Computed values

crystal	space group	case	theory	remark	result	expt.
CuAu-I-type GaSb0.5As0.5	-	-	PBEsol	-	lattice constant a 4.178 Å; lattice constant c 5.901 Å; density 5.420 g/cm³; mean distance to the nearest neighbour 2.531 Å; shortest distance from As to its first shell of neighbours 2.503 Å; longest distance from As to its first shell of neighbours 2.503 Å	-
B2NP	P-6m2	-	mBJ	-	theoretical band gap 0.7 eV	-
ordered Ga0.5Al0.5P	P3m1	under an applied pressure of 2 GPa	PBE+D3(BJ)	without LO-TO splitting	highest zone-center phonon frequency 458 cm-1	-
NaAs	P212121	-	PBEsol	-	volume 24 Å³/atom	-
Sr2ZrTiO6	Amm2	-	PBEsol+U	-	hole mass (harmonic mean over directions) 1.716 m_e	-
Zr4AlN3	P63/mmc	-	PET-OMat-S (machine-learned potential)	-	bulk modulus 171 GPa	-
CsCl-type RuTi	-	-	LDA	-	volume 14 Å³/atom	volume 14.42 Å³/atom (diffraction)
CoI2 (cobaltous iodide)	P4/mmm	-	LDA (VWN)	not the ground state	density of states within about 0.2 eV of the Fermi level 1.914 states/eV per atom; mean Fermi velocity 2.282 10⁵ m/s; spin polarisation near the Fermi level -80.32 %; largest spin moment on one atom 1.807 μB	-
CrMnB8	P2/m	-	PBEsol	-	lattice constant a 4.633 Å; lattice constant b 2.875 Å; lattice constant c 5.395 Å; density 4.470 g/cm³; mean distance to the nearest neighbour 1.780 Å; β of the conventional cell 90.09 °	-
K3TaNb2O9	Cmmm	(001) plane strained biaxially by +1.6%, remaining dimensions unchanged	PBE	-	theoretical band gap 1.5 eV	-
In3Ga5Se6S2	P3m1	-	PET-OMAD-S+D3(BJ) (machine-learned potential)	-	volume 24 Å³/atom	-
ordered Ga0.75Al0.25N	P-43m	(001)-plane biaxial strain: +1%	PBEsol	without LO-TO splitting	highest zone-center phonon frequency 686 cm-1	-
CdSnSe2	P4/nmm	-	r2SCAN	doubtful: it includes the strain energy of another functional's geometry	formation energy -0.3 eV/atom	-
HfZrN2	P-6m2	P-6m2 order with 17% unlike pairs	LDA	doubtful: the k-mesh, or the interpolation on it, may be too coarse	density of states within about 0.4 eV of the Fermi level 0.265 states/eV per atom	-
Hf2Ti2C3N	R3m	+0.8% [1-100] uniaxial strain	PBE	-	volume 11 Å³/atom	-
ordered Sc0.5Al0.5N	P3m1	-	PBE	-	density 3.305 g/cm³; mean distance to the nearest neighbour 1.962 Å; lattice constant a 3.329 Å; lattice constant c 15.70 Å; mean distance from the Sc site to its 4 nearest neighbours 2.066 Å	-